Calculated properties

Q: What does HSE give for AgAuGeSe4Zn (space group I-4)?
A: The mean electron effective mass is 0.08 m_e.

Task: estimate the SOGGA11 result for GeSiY2Zr2 (space group P4mm).
Answer: volume 23.8 Å³/atom

Q: What does rVV10 give for Hf2SSe5Sn (space group P3m1)?
A: The lowest optical phonon at the zone centre (negative if imaginary) is 17.24 cm⁻¹.

Q: What does HSE give for ZnGaAsO (space group Pca21)?
A: The transverse speed of sound in a polycrystal is 2.756 km/s and the elastic Debye temperature is 358.1 K.

Q: What does r2SCAN+rVV10 give for TiPtS2Se2 (space group P-3m1) (at 6 GPa)?
A: The calculated band gap is 0.00 eV.

Task: estimate the r²SCAN result for Cd4HgS3Te2 (space group R3m) (+6.75% shear strain between [11-20] and [1-100]) (remark: without LO-TO splitting).
Answer: highest zone-center phonon frequency 284 cm-1

Task: estimate the GGA-PBEsol result for Au3Ga4Pt (space group P4/mmm).
Answer: volume 16.3 Å³/atom

Q: What does DFT-LDA give for CoNiSi2Zr (space group I-4m2) (+2% uniaxial strain along [001])?
A: The density of states within about 0.2 eV of the Fermi level is 0.834 states/eV per atom, the spin polarisation near the Fermi level is 2.99 % and the largest spin moment on one atom is 0.122 μB.

Task: estimate the GGA-PBEsol result for Pd2Ta5 (space group I4/mmm) (+0.8% biaxial strain in the (001) plane).
Answer: density of states within about 0.2 eV of the Fermi level 0.839 states/eV per atom, energy relative to the unstrained cell 2.074 meV/atom and mean in-plane stress, positive in tension 2.254 GPa

Q: What does DFT-LDA give for In2Nb3Rh4Ta (space group Amm2) (remark: doubtful: it includes the strain energy of another functional's geometry)?
A: The energy of mixing from Ta2Rh2In and Nb2Rh2In in the I4/mmm structure is 1.057 meV/atom.

Q: What does DFT-LDA give for Mg5Y (space group P4/mmm)?
A: The calculated band gap is 0.00 eV.

Task: estimate the mBJ result for InLiPtTi (space group F-43m).
Answer: hole mass (harmonic mean over directions) 1.143 m_e

Q: What does DFT-LDA give for AsLuPd (space group Pnma)?
A: The density of states within about 0.4 eV of the Fermi level is 0.114 states/eV per atom.

Task: estimate the GGA-PBEsol result for Co2W (space group Fd-3m).
Answer: net magnetic moment 0.15 μB/atom

Task: estimate the r²SCAN result for zinc-blende mercury selenide (-1.5% uniaxial strain along [111]).
Answer: energy relative to the unstrained cell 1.095 meV/atom and uniaxial stress, positive in tension -0.802 GPa

Task: estimate the GGA-PBEsol result for CSi3 (space group P-3m1).
Answer: density 2.756 g/cm³, mean distance to the nearest neighbour 2.017 Å, lattice constant a 3.372 Å, lattice constant c 11.79 Å and mean distance from the C site to its 4 nearest neighbours 1.991 Å

Q: What does r²SCAN give for MoNi2Al (space group P4/mmm) (+4.5% shear strain between [110] and [001])?
A: The mean distance to the nearest neighbour is 2.450 Å, the shortest distance from Ni to its first shell of neighbours is 2.403 Å and the longest distance from Ni to its first shell of neighbours is 2.717 Å.

Task: estimate the r²SCAN result for Nb2O12Sc5 (space group C2/m) (-1.5% biaxial strain in the (100) plane, other dimensions held).
Answer: lowest optical phonon at the zone centre (negative if imaginary) 96.82 cm⁻¹

Q: What does r²SCAN give for CdHg2SnTe4 (space group I-4) (on the lattice of CdHg2ZnTe4) (remark: without LO-TO splitting)?
A: The highest zone-center phonon frequency is 170 cm-1.

Task: estimate the HSE result for Ag4Al (space group Immm) (at 15 GPa) (remark: without LO-TO splitting).
Answer: highest zone-center phonon frequency 266 cm-1

Q: What does GGA-PBEsol give for Cl4CuSc (space group I-4)?
A: The elastic constant C33 is 13.96 GPa, the elastic constant C44 is 6.70 GPa, the longitudinal speed of sound in a polycrystal is 2.115 km/s, the transverse speed of sound in a polycrystal is 1.306 km/s and the elastic Debye temperature is 144.0 K.

Experimentally, unstrained CeCuGe (P63/mmc) has an ordered moment of 1.11 μB (for Ce, 1.5 K, neutron powder diffraction).
Task: estimate the AM05 result for CeCuGe (space group P63/mmc) (+1.6% biaxial strain in the (0001) plane, other dimensions held).
Answer: density of states within about 0.2 eV of the Fermi level 2.944 states/eV per atom, spin polarisation near the Fermi level 78.67 %, largest spin moment on one atom 0.706 μB, energy relative to the unstrained cell 6.378 meV/atom and mean in-plane stress, positive in tension 3.535 GPa

Task: estimate the DFT-LDA result for Ge8PbSn3 (space group P3m1).
Answer: volume 25.7 Å³/atom

Q: What does DFT-LDA give for Ag2CdSe4Sn (space group Pm)?
A: The volume is 26.6 Å³/atom.